formula	symmetry	system	theory	remark	highest-frequency Γ mode without LO–TO splitting [cm⁻¹]	observed
strontium digallide	P6/mmm	-	r2SCAN	without LO-TO splitting	220	-
ordered Ge0.875Si0.125	P3m1	-1.5% strain applied along the [11-20] axis	PBEsol	without LO-TO splitting	391	-
Na2TaNbO6	Fm-3m	-	PBEsol	without LO-TO splitting	954	-
wurtzite AlN	P63mc	+1.5% biaxial strain in the (0001) plane	r2SCAN+D3(BJ)	without LO-TO splitting	735	AlN (F-43m): highest zone-centre phonon = 646 cm⁻¹ (film, infrared spectroscopic ellipsometry)
LaB6	Pm-3m	-	r2SCAN	without LO-TO splitting	1266	highest zone-centre phonon = 1242 cm⁻¹ (A1g mode, Raman)
TaMo2	I4/mmm	-	EAM (force field)	without LO-TO splitting	226	-
Fe5CdO8	F-43m	-	SevenNet-l3i5 (machine-learned potential)	without LO-TO splitting	638	-
SnGe3Si8	P3m1	-	SevenNet-l3i5 (machine-learned potential)	without LO-TO splitting	433	-
Sc2InGaN4	P2/m	-	PBEsol	without LO-TO splitting	648	-
CoAg	P-6m2	-	EAM (force field)	without LO-TO splitting	237	-
cuprite-type disilver oxide	-	-	PBEsol	without LO-TO splitting	566	highest zone-centre phonon = 540 cm⁻¹ (powder, 300 K, far-infrared absorption)
Zn2SeTe	P3m1	-	PET-MAD-S 1.6 (machine-learned potential)	without LO-TO splitting	207	-